DFT results

When In₂AlNSb₂ (I4̄m2, tetragonal) (-3% biaxial strain parallel to (001)) is calculated with LAK, the volume is 26.3 A^3/atom.

When PbSiCSn (Pmm2, orthorhombic) (same cell size and shape as GeSiCSn) is calculated with GGA-PBEsol, the DOS within ~0.2 eV of E_F is 0.256 states/eV per atom.

We ran GGA-PBE on In₂GaAlN₄ (Cm, monoclinic) (+1% strain applied along the [100] axis) and found that its distance from gallium to the furthest atom in its first coordination sphere is 2.034 Å and its mean strain normal to the load axis is -0.266 %.

When Re₄S₅Se₃ (Pm, monoclinic) ((001) plane strained biaxially by -4.5%, remaining dimensions unchanged) is calculated with PBE+D3(BJ), the DOS within ~0.4 eV of E_F is 0.300 states/eV per atom, the energy relative to the unstrained structure is 63.38 meV atom⁻¹ and the mean in-plane stress σ_∥ (positive = tensile) is -12.86 GPa.

When In₄Al₃GaS₁₂ (R3, rhombohedral) is calculated with SevenNet-l3i5 (machine-learned potential), the Hill shear modulus is 23.61 GPa, the E_VRH is 64.41 GPa, the C11 is 131.5 GPa, the C12 is 75.85 GPa, the C13 is 46.89 GPa and the C33 is 116.1 GPa.

We ran r2SCAN+rVV10 on HfSeTe (P3m1, trigonal) and found that its DOS within ~0.2 eV of E_F is 0.140 states/eV per atom.

When Cu₂In₂S₃Se (C2, monoclinic) is calculated with PBE+D4+U, the harmonic average of the effective mass of holes over crystal directions is 0.236 m₀.

We ran HSEsol on rock-salt cadmium(II) sulfide and found that its calculated direct band gap is 2.601 eV. Experiment gives CdS (P63mc) a band gap of 2.42 eV.

We ran GGA-PBE on NdNi₃Sn₉ (R32, rhombohedral) and found that its volume is 23.6 A^3/atom.

We ran rigid-ion Morse (force field) on SnSiO₄ (Pmn2₁, orthorhombic) (+1.2% biaxial strain parallel to (001)) and found that its volume is 10.3 A^3/atom.

We ran GGA-PBEsol on ErPt₅ (P6/mmm, hexagonal) (-0.8% strain applied along the [112̄0] axis) and found that its magnetic moment is 0.43 μ_B/atom.

When a sheet of Ta2W2MoS10 is calculated with vdW-DF-cx, the DOS within ~0.2 eV of E_F is 0.333 states/eV per atom.

We ran MACE-MPA-0 (machine-learned potential) on TaNbO₄ (Cmmm, orthorhombic) and found that its volume is 12.1 A^3/atom.

When MnCo3PbSi3 (R3) is calculated with DFT-LDA, the magnetic moment is 0.24 μ_B/atom.

When CsKCl₂ (R3̄m, rhombohedral) (+0.5% biaxial strain parallel to (0001)) is calculated with GW (G₀W₀@PBE), the calculated energy gap is 7.65 eV.

We ran GGA-PBE on SrPbZr₂O₆ (Pmm2, orthorhombic) (remark: doubtful) and found that its average electron effective mass is 1.23 m₀.